MACE-MPA-0 (machine-learned potential) gives Ag3In2Sn3 [R-3m] a ΔHf of 0.06 eV/atom.
HSE06 hybrid DFT predicts that cubic potassium tantalate (relaxed from Pm-3m) has an a-axis lattice constant of 3.988 Å, a volumetric mass density of 7.020 g/cm³, an average nearest-neighbor distance ⟨dNN⟩ of 2.159 Å and a shortest Ta nearest-neighbor distance of 1.994 Å. Measurements on KTaO3 (Pm-3m) find a = 3.989 Å (single crystal) and a density of 7.012 g/cm³ (cubic perovskite).
LDA+SOC predicts that D019 Mn3Ge (uniaxial strain ∥ [0001]: +1.5%) has a mean density of states in a window of roughly ±0.2 eV centred on EF of 1.575 states/eV per atom, a maximum spin magnetic moment on a single atom of 2.011 Bohr magnetons and a max. abs. orbital moment on a single atom of 0.028 Bohr magnetons. In the lab, unstrained Mn3Ge (hexagonal, breathing kagome, P63/mmc) shows an ordered moment of 2.2 μB (for Mn, 10 K, polarized neutron diffraction).
HSE06 hybrid DFT predicts that Sn3Cd3Se5Te [P3m1] (in the unit cell of Sn3Ge3Se5Te) has a calculated VBM–CBM gap of 0.00 eV.